| crystal | space group | case | measured | functional | remark | result |
|---|---|---|---|---|---|---|
| aluminum arsenide (AlAs) | - | - | band gap = 2.15 eV (zincblende, 300 K, indirect) | rMGGAC | - | calculated band gap E_g 2.25 eV |
| BiAuNaCs | Ama2 | - | - | DFT (PBEsol) | - | G_Hill 6.03 GPa; E_VRH 15.64 GPa; polycrystalline Poisson's ratio ν (Hill average) 0.297; polycrystalline longitudinal sound velocity 1.821 km/s; transverse sound velocity v_t of the polycrystalline aggregate 0.979 km/s |
| Ga4P2BiSb | P-4m2 | - | - | DFT (PBEsol) | without LO-TO splitting | highest Γ-point phonon frequency 329 1/cm |
| AlTlLi2Se4 | I-4 | under biaxial strain of -1% in the (001) plane | - | r2SCAN meta-GGA | - | out-of-plane strain normal to (001) 1.198 % |
| SnAg2Ni2Sb | P4mm | - | - | MACE-MPA-0 (machine-learned potential) | - | G_Hill 25.51 GPa; E_VRH 70.46 GPa; c11 118.9 GPa; c12 103.0 GPa; c13 77.46 GPa; c33 136.8 GPa |
| Ga5P4Sb | Imm2 | - | - | PET-MAD-S 1.6 (machine-learned potential) | - | ΔE_f -0.43 eV per atom |
| TlRb5C2O6F2 | Pm | - | - | DFT (PBEsol) | - | highest phonon frequency at q = 0 for the cell used in the calculation 1421 1/cm |
| AlTi2 | P63/mmc | - | - | r2SCAN meta-GGA | - | ΔE_f -0.35 eV per atom |
| Cd5MgTe6 | C222 | +3% [010]/[001] shear strain | - | SevenNet-l3i5 (machine-learned potential) | - | lowest ω_opt(Γ) (< 0 if imaginary) 28.21 1/cm |
| rhombohedral graphite (carbon) | R-3m | at a pressure of 4 GPa | C (R-3m) at ambient pressure: volume = 8.74 Å³/atom (diffraction) | GFN1-xTB (tight binding) | - | mean atomic volume 7.7 Å3/atom |
| spinel V2CdO4 | - | - | volume = 11.74 Å³/atom (diffraction) | r2SCAN meta-GGA | not the ground state | mean atomic volume 11.6 Å3/atom |
| GaInLi2Se4 | I-42m | - | - | DFT (PBEsol) | without LO-TO splitting | highest Γ-point phonon frequency 358 1/cm |
| ScAgGeS4 | I-4 | - | - | DFT-LDA | doubtful: it relaxed to a cell whose proportions differ from the given one's by over 8%; without LO-TO splitting | highest Γ-point phonon frequency 382 1/cm |
| Rh6La2BC | Fm-3m | - | - | DFT (PBEsol) | without LO-TO splitting | highest Γ-point phonon frequency 592 1/cm |
| HgSnSrO2Cl2 | Cm | - | - | DFT (PBEsol) | - | mean atomic volume 20.9 Å3/atom |
| CuNiCo | P4mm | - | - | AM05 | doubtful: it includes the strain energy of another functional's geometry | ΔE_f 0.10 eV per atom |